Computed values

* trigonal Sc2Rh3Zn (P-3m1): r2SCAN shear modulus G 67 GPa, modulus of elasticity 177 GPa
* monoclinic ScSbSe3 (P2_1/m): r2SCAN+D4 mass density 5.06 g/cc, decomposition energy ΔEd (compound minus competing phases) 26 meV atom⁻¹
* rhombohedral CdGa4As4S (R3m): optB86b-vdW volume per atom 23.5 Å^3/atom
* orthorhombic DyTaN2(011) slab (Pnma): r2SCAN work function Φ 2.45 eV
* tetragonal Cu2InGaTe4 (I-4): DD-r2SCANH with spin-orbit coupling calculated energy gap 0.91 eV [lab value: Cu2InGaTe4 (alloy, I-42d): band gap 1.27 eV (film, optical absorption)]
* cubic ScZr6N8 (Fm-3m): r2SCAN volume per atom 12.5 Å^3/atom
* hexagonal Th5Pb3Ge (P6_3/mcm): r2SCAN mass density 11.44 g/cc, decomposition energy ΔEd (compound minus competing phases) -44 meV atom⁻¹, energy of cohesion 5.30 eV/atom, total DOS at the Fermi energy 0.72 per eV per atom
* ScP5 (P21/m): G0W0@r2SCAN one-shot GW band gap 0.62 eV
* hexagonal BiPd2Te2 (P6_3/mmc): r2SCAN ΔHf -0.33 eV/atom
* monoclinic Bi4In16OTe12 (Pm), spin polarization neglected: r2SCAN+rVV10 mass density 7.28 g/cc, energy of cohesion 2.91 eV/atom, total DOS at the Fermi energy 0.292 per eV per atom
* triclinic Mg8Zn8Si16SbAs31 (P1): r2SCANh calculated energy gap 1.89 eV
* orthorhombic LiAlTe2 (Pna2_1): HSE06 volume per atom 30.1 Å^3/atom